{"compound": "tetragonal Ti₂SrBaO₆", "space_group": "P4/mmm, No. 123", "system": "on the lattice of BaSrHf2O6", "method": "PBE", "remark": "doubtful", "directional harmonic mean hole mass ⟨1/mh*⟩⁻¹ [m0]": 1.333}
{"compound": "MoSiC2", "space_group": "P63mc", "system": "+2% biaxial strain in the (0001) plane", "method": "MACE-MPA-0 (machine-learned potential)", "average volume per atom [Å³ per atom]": 11.9}
{"compound": "monoclinic Ni₂Pt₂SiGe₃", "space_group": "Pm, No. 6", "system": "+2.4% uniaxial strain along [010]", "method": "PBE", "average DOS within approximately ±0.2 eV of the Fermi level [states/eV per atom]": 0.336, "strain energy [meV atom⁻¹]": 2.793, "axial stress under uniaxial loading (tensile positive) [GPa]": 2.362}
{"compound": "ZrSnS₂Te₂", "system": "2D form, +1.5% biaxial strain in its plane", "method": "rev-vdW-DF2", "calculated electronic band gap [eV]": 0.00}
{"compound": "rhombohedral Al₂O₃", "space_group": "R3m, No. 160", "system": "-1% biaxial strain in the (0001) plane", "method": "rigid-ion Morse (force field)", "remark": "without LO-TO splitting", "highest-frequency Γ mode without LO–TO splitting [cm⁻¹]": 890, "expt.": "unstrained Al2O3 (corundum, R-3c): highest zone-centre phonon 751 cm⁻¹ (ceramic, Raman backscattering)"}
{"compound": "RbFe2Bi2", "space_group": "I4/mmm", "system": "spins ferromagnetic", "method": "PW91", "remark": "doubtful: it includes the strain energy of another functional's geometry", "ΔEf [eV/atom]": 0.18}
{"compound": "Ru2RhNiAl4", "space_group": "R-3m", "system": "-2% uniaxial strain along [0001]", "method": "PBE", "average transverse strain [%]": 0.493}
{"compound": "rhombohedral Sn₂CdMgO₆", "space_group": "R3, No. 146", "method": "PBE", "directional harmonic mean hole mass ⟨1/mh*⟩⁻¹ [m0]": 2.342}
{"compound": "Cu3Se2", "space_group": "P-421m", "method": "r2SCAN", "average DOS within approximately ±0.2 eV of the Fermi level [states/eV per atom]": 0.842}
{"compound": "BiTeBr", "space_group": "P63mc", "method": "r2SCAN+D3(BJ)", "lowest zone-center optical phonon frequency (negative if imaginary) [cm⁻¹]": 17.73}
{"compound": "InAl3N4", "space_group": "Cm", "system": "-3% uniaxial strain along [010]", "method": "PET-MAD-S 1.6 (machine-learned potential)", "strain energy [meV atom⁻¹]": 9.617, "axial stress under uniaxial loading (tensile positive) [GPa]": -9.070}
{"compound": "Mg3Cd4HgSe8", "space_group": "Pm", "system": "+2% biaxial strain in the (010) plane, other dimensions held", "method": "B3LYP", "calculated electronic band gap [eV]": 2.08}
{"compound": "tetragonal SnHfSr₂O₆", "space_group": "P4/mmm, No. 123", "method": "PBE", "remark": "doubtful: it includes the strain energy of another functional's geometry", "ΔEf [eV/atom]": -2.78}
{"compound": "tetragonal Sn₂Hf₄SiGeO₁₆", "space_group": "P4̄m2, No. 115", "method": "rSCAN", "remark": "doubtful: it includes the strain energy of another functional's geometry", "ΔEf [eV/atom]": -2.83}
{"compound": "trigonal Al₃In₃N₄P₂", "space_group": "P3m1, No. 156", "system": "at 6 GPa", "method": "LDA", "calculated electronic band gap [eV]": 0.00}
{"compound": "monoclinic As₄SeO", "space_group": "Pc, No. 7", "system": "at 4 GPa", "method": "rev-vdW-DF2", "average DOS within approximately ±0.4 eV of the Fermi level [states/eV per atom]": 0.317}
{"compound": "Zr5CN4", "space_group": "R-3m", "system": "-0.8% biaxial strain in the (10-10) plane", "method": "PBEsol", "strain component in the direction normal to (101̄0) [%]": 0.604}
{"compound": "tetragonal Cd₃F₂Br₄", "space_group": "I4/mmm, No. 139", "system": "+2.4% biaxial strain in the (001) plane", "method": "PBEsol", "average volume per atom [Å³ per atom]": 30.8}
{"compound": "orthorhombic ZnPbBaO₃", "space_group": "Imm2, No. 44", "system": "at 2.5 GPa", "method": "PBEsol", "average volume per atom [Å³ per atom]": 16.0}
{"compound": "monoclinic AlGaIn₄N₆", "space_group": "Cm, No. 8", "method": "revPBE", "calculated electronic band gap [eV]": 0.35}
{"compound": "rhombohedral Zn₂SeTe", "space_group": "R3m, No. 160", "system": "-1% biaxial strain in the (0001) plane", "method": "PBE", "strain component in the direction normal to (0001) [%]": 0.602}
{"compound": "tetragonal CrWO₆", "space_group": "P4cc, No. 103", "method": "PW91", "remark": "doubtful: the gap is so narrow that the bands may be crossed or inverted", "calculated electronic band gap [eV]": 0.05}
{"compound": "Bi₄SSe₂Te₃", "system": "2D form", "method": "revPBE+D3(BJ)", "remark": "doubtful", "ionization potential (IP) [eV]": 5.47}
{"compound": "hexagonal AlBN₂", "space_group": "P6̄m2, No. 187", "method": "SCAN", "remark": "doubtful: it includes the strain energy of another functional's geometry", "ΔEf [eV/atom]": -0.63}